Simulation summary

r²SCAN+U run on bismuth nickel manganese oxide (Bi2NiMnO6) in C2/c finished: largest local moment = 2.73 μ_B, Js = 0.50 T, magnetic energy difference ΔE = E_other − EFM (lowest-energy other order) = 13 meV per magnetic atom [measured: Bi2NiMnO6 (monoclinic rock-salt ordered double perovskite, C2): saturation moment per atom = 0.41 μB (ceramic, 5 K, SQUID magnetometry)]
r²SCAN run on Co5Ga6 in Immm finished: largest local moment = 0.80 μ_B, Js = 0.00 T, absolute spin polarisation at the Fermi level = 0.00 %
r²SCAN run on MgHf3Mo in Pm-3m finished: largest local moment = 0.68 μ_B, Js = 0.07 T, absolute spin polarisation at the Fermi level = 12 %, magnetic energy difference ΔE = E_other − EFM (lowest-energy other order) = 5 meV per magnetic atom
r²SCAN+rVV10 run on AlCrGeSe5 in P-1 (remark: the magnetic order is undecided) finished: largest local moment = 2.95 μ_B
r²SCAN run on ScCr2Co in Imma finished: largest local moment = 2.83 μ_B, Js = 0.00 T, absolute spin polarisation at the Fermi level = 0.00 %
r²SCAN run on Y6Fe3Ni in Cm finished: largest local moment = 2.66 μ_B, Js = 0.00 T, absolute spin polarisation at the Fermi level = 0.00 %, magnetic energy difference ΔE = E_other − EFM (lowest-energy other order) = -25 meV per magnetic atom
GGA-PBEsol run on V3Mn4Ga in Im-3m finished: largest local moment = 0.82 μ_B, Js = 0.24 T, absolute spin polarisation at the Fermi level = 76 %
r²SCAN+rVV10 run on IrTaNbO7 in Cc finished: largest local moment = 0.25 μ_B, Js = 0.00 T, absolute spin polarisation at the Fermi level = 0.00 %, magnetic energy difference ΔE = E_other − EFM (lowest-energy other order) = -11 meV per magnetic atom
r²SCAN run on Ca3CrO4 in Pmmm finished: largest local moment = 2.51 μ_B, Js = 0.00 T, magnetic energy difference ΔE = E_other − EFM (lowest-energy other order) = -351 meV per magnetic atom
r²SCAN run on La2Fe3RhGe4 in P-4m2 finished: largest local moment = 2.85 μ_B, Js = 0.00 T, absolute spin polarisation at the Fermi level = 0.00 %, magnetic energy difference ΔE = E_other − EFM (lowest-energy other order) = -41 meV per magnetic atom
r²SCAN run on CoFe4B12N12Se3S2 in C2/m finished: largest local moment = 2.82 μ_B, Js = 0.05 T
r²SCAN+U run on Li4Mn9Fe2GeO16 in P-4m2 (remark: the magnetic order is undecided) finished: largest local moment = 3.94 μ_B, Js = 0.74 T, magnetic energy difference ΔE = E_other − EFM (lowest-energy other order) = -179 meV per magnetic atom
r²SCAN+U run on CoMnIn2O6 in Pm (remark: the magnetic order is undecided) finished: largest local moment = 3.30 μ_B, Js = 0.41 T, absolute spin polarisation at the Fermi level = 97 %, magnetic energy difference ΔE = E_other − EFM (lowest-energy other order) = -4 meV per magnetic atom
r²SCAN run on Cu3ZrO5 in P-1 finished: largest local moment = 0.60 μ_B, Js = 0.00 T, magnetic energy difference ΔE = E_other − EFM (lowest-energy other order) = -53 meV per magnetic atom
r²SCAN run on Fe8C in I4/mmm finished: largest local moment = 3.02 μ_B, Js = 2.34 T, absolute spin polarisation at the Fermi level = 17 %, magnetic energy difference ΔE = E_other − EFM (lowest-energy other order) = 238.9 meV per magnetic atom
r²SCAN+rVV10 run on Bi2MnSnS6 in Pnnm finished: largest local moment = 4.14 μ_B, Js = 0.00 T, absolute spin polarisation at the Fermi level = 0.00 %, magnetic energy difference ΔE = E_other − EFM (lowest-energy other order) = -33 meV per magnetic atom